compound  space group  system  experimental value  theory  remark  magnetization M [μ_B/atom]
TiMn2Ga  Fm-3m  -  -  MGGAC  doubtful  1.27
D022 VPt3  I4/mmm, no. 139  +1% (100) biaxial strain  unstrained VPt3 (I4/mmm): saturation moment per atom = 0.025 μB (4.2 K, high-field magnetization to 150 kOe)  hybrid DFT (HSE06)  -  0.31
Zr2VFe3  R-3m, no. 166  at p = 16 GPa  -  DFT (r2SCAN)  doubtful  0.58
Mn2Ga2Ge  P-3m1, no. 164  -  -  AM05  -  0.74
Co2PdPtNi8  C2/m, no. 12  -  -  hybrid DFT (HSE06)  doubtful: the cells may be in different spin or electronic states, so their differences needn't come from the stated change  1.02
PtNi5  P-6m2, no. 187  +0.75% (0001) biaxial strain  -  DFT (r2SCAN)  -  0.68
TiNb2Mn3  P4/mmm, no. 123  uniaxially strained by +0.5% along [100]  -  AM05  -  0.07
MnVF6  R-3, no. 148  -  -  r2SCAN+rVV10  -  0.75